With rev-vdW-DF2, we obtain for triclinic Al3 Ga2 In1 N12 Sc6 (P-1, triclinic) (remark: doubtful: the cell isn't fully relaxed) a volume of 10.5 Å³/atom. With r2SCAN+rVV10, we obtain for tetragonal Ga5 Mo1 Sc2 (I4mm, tetragonal) a density of states within about 0.4 eV of the Fermi level of 0.398 states/eV per atom. Calculations on monoclinic S2 Zr5(001) (C2/c, monoclinic) (15.9 Å thick film) with HSE06 (remark: doubtful: it includes the strain energy of another functional's geometry) yield a surface energy of 1.74 J/m2. Calculations on a substitutional iodine impurity at the sulfur site (IS) (site 1 of 2) in trigonal Ba1 Cu2 Ge1 S4 (P3121, trigonal) (substitution level 1/36) with HSE06 yield a calculated widest gap near the Fermi level of 1.637 eV and a calculated gap between filled and empty levels of 0.000 eV. In experiments on undoped Ba1 Cu2 Ge1 S4 (P3121), the band gap is 2.47 eV (powder). Calculations on tetragonal N3 Ti4 (I4/mmm, tetragonal) with LDA yield a density of states within about 0.2 eV of the Fermi level of 0.554 states/eV per atom. With PBEsol, we obtain for orthorhombic Cr1 Mn1 V3(001) (Cmcm, orthorhombic) (4.0 Å thick film) a surface energy of 3.21 J/m2. With r2SCAN, we obtain for monoclinic Pb4 S1 Se2 Sn4 Te5 (C2/m, monoclinic) (remark: doubtful: the cell and its end members may not have kept one structure) an energy of mixing from Pb2Sn2SeTe3 and Pb2Sn2SeS3 in the Cmmm structure of 6.504 meV/atom. Calculations on a neutral Sn vacancy (next to 6 As) in Sn2AsTe (P-3m1) (36-atom cell) with r2SCAN yield a mean outward shift of the defect site's first shell of neighbours of 0.087 Å and a largest shift of a host atom of 0.129 Å. Calculations on monoclinic K1 Na1 O6 Ru2(001) (C2/c, monoclinic) (13.7 Å thick film) with LDA (remark: not the ground state) yield a largest spin moment on one atom of 0.566 μB. Calculations on Ta3NbW3 (Amm2) with PET-MAD-S 1.6 (machine-learned potential) yield a formation energy of -0.05 eV/atom. With HSEsol, we obtain for orthorhombic Ga1 Mg1 Pd1(100) (Pnma, orthorhombic) (11.6 Å thick film) (remark: doubtful: it includes the strain energy of another functional's geometry) a surface energy of 1.31 J/m2. With HSE06, we obtain for tetragonal Li1 O4 Rb1 W1(100) (I-4, tetragonal) (11.5 Å thick film) an electron affinity of 1.58 eV.